compound	symmetry	theory	volume [Å³/atom]	measured
SnGe	F-43m	DFT (PBE)	30.0	-
ordered In0.5Ga0.5P	Cm	PET-OMat-S (machine-learned potential)	23.6	-
GeHfO4	I-4m2	WC	12.5	GeHfO4 (I41/a): volume 10.34 Å³/atom (diffraction)
Ta2CN	Pmma	DFT (PBE)	11.1	-